Simulation summary

| Crystal | Space group | System | Theory | Remark | Result | experiment |
|---|---|---|---|---|---|---|
| aluminum tantalate | I4̄m2 | (100) surface plane, film thickness 3.8 Å | HSE06@PBE | - | E_vac − E_CBM 2.77 eV | - |
| InGa4AlP6 | P1 | neutral Ga-on-P antisite (site 2 of 6), 24-atom cell, from the pure elements | GGA-PBEsol | doubtful | energy of formation 2.53 eV | - |
| TaWS4 | P-3m1 | neutral S-on-Ta antisite, 36-atom cell | PBE+D3(BJ) | - | avg. 1NN radial relaxation around the defect (+ outward, − inward) 0.060 Å; maximum host-atom displacement 0.206 Å | - |
| silica | P6₃22 | neutral native O interstitial (Oᵢ), 36-atom simulation cell | HSEsol | doubtful | calculated largest gap near E_F 3.398 eV | undoped SiO2 (phase not stated): band gap 9.0 eV (indirect) |
| CIPSe | P3̄1c | 2D slab, 2-layer stack | PBEsol+D3(BJ) | - | E_vac − E_CBM 4.87 eV | - |
| beta-InGaO₃ | - | (100) surface plane, film thickness 19.0 Å | DFT-LDA | - | VBM depth below vacuum 6.94 eV | - |
| YLiSi (yttrium lithium silicide) | P6̄2m | (101̄0) surface plane, film thickness 12.0 Å | PET-OMAD-S (machine-learned potential) | - | E_surf 1.38 J m⁻² | - |
| MnBi2Te4 | R-3m | sheet, 2 layers | PBE+D3(BJ) | - | cleavage energy 0.45 J m⁻² | - |
| WMoSe4 | - | sheet | HSE06@PBE | - | VBM depth below vacuum 5.31 eV | - |
| aluminum chloride | C2/m | - | PBE+D3 | doubtful: it includes the strain energy of another functional's geometry | heat of formation -1.63 eV atom⁻¹ | formation enthalpy -1.802 eV/atom (298 K) |
| GaBNP | R3m | (112̄0) surface plane, film thickness 9.6 Å | PBE+D4 | - | VBM depth below vacuum 5.08 eV | - |
| TiNiSi₂ (titanium nickel silicide) | P4/mmm | substitutional Fe impurity at the Ni site (FeNi), 1-in-8 replacement | GGA-PBE | - | electronic DOS in a window of about ±0.4 eV centered on the Fermi energy 0.546 states/eV per atom; spin polarisation near the Fermi level -1.04 %; net magnetic moment of the simulation cell (spin only) 1.024 Bohr magnetons; maximum site-projected spin moment 1.027 Bohr magnetons | - |
| 1T-nickel ditelluride | - | (101̄0) surface plane, film thickness 10.0 Å | GGA-PBEsol | - | work function 4.79 eV | NiTe2 (P-3m1): work function 4.5 eV (single crystal, (0001) face, 300 K, low-energy cutoff in two-photon photoemission) |
| ordered Sn₀.₇₅Ge₀.₂₅O₂ | Immm | neutral O vacancy (VO) (site 1 of 3), 24-atom cell, μ_i = μ_i(pure element) | r²SCAN | doubtful: it includes the strain energy of another functional's geometry | energy of formation 4.32 eV | - |
| MgCd₂ZnS₄ (magnesium cadmium zinc sulfide) | P3m1 | neutral Zn vacancy (VZn), 32-atom cell, μ_i = μ_i(pure element) | GGA-PBE | doubtful: it includes the strain energy of another functional's geometry | energy of formation 4.02 eV | - |
| InGa₂Al₃N₆ (indium gallium aluminum nitride) | P3m1 | neutral Ga vacancy (VGa) (site 2 of 2), 36-atom cell, μ_i = μ_i(pure element) | GGA-PBEsol | - | energy of formation 7.29 eV | - |
| trirutile cobalt tantalate | - | (001) surface plane, film thickness 18.0 Å | GGA-PBEsol | - | work function 5.36 eV | - |
| GaBP2 | P3m1 | Mg substituting for Ga, 1 in 9 | DFT-LDA | doubtful: it includes the strain energy of another functional's geometry | substitution energy 0.76 eV | - |
| tin antimonide | Pmna | (100) surface plane, film thickness 12.0 Å | PET-OMAD-S (machine-learned potential) | - | E_surf 0.33 J m⁻² | - |
| WTiO₄ (tungsten titanium oxide) | Pmmm | - | r²SCAN | - | atomic volume 10.9 Å^3/atom | - |
| HfZrSe₂Te₂ | P3̄m1 | substitutional Nb impurity at the Hf site (NbHf), 1-in-4 replacement | vdW-DF | doubtful | electronic DOS in a window of about ±0.4 eV centered on the Fermi energy 0.335 states/eV per atom | - |
| SrS | - | (001) film, about 12 Å thick, with Mg for the outermost Sr | GGA-PBEsol | - | VBM depth below vacuum 5.83 eV | - |
| TaMoN₂ (tantalum molybdenum nitride) | P3 | neutral Ta vacancy (VTa) (3-fold site), 36-atom cell, μ_i = μ_i(pure element) | PET-OMAD-S (machine-learned potential) | - | energy of formation 3.19 eV | - |
| In | Im-3m | (110) surface, 7.9 Å film | GGA-PBEsol | - | average nearest-neighbor distance 3.209 Å; vertical distance between the film's topmost and bottommost nuclei 5.244 Å; shortest interatomic contact 3.209 Å | - |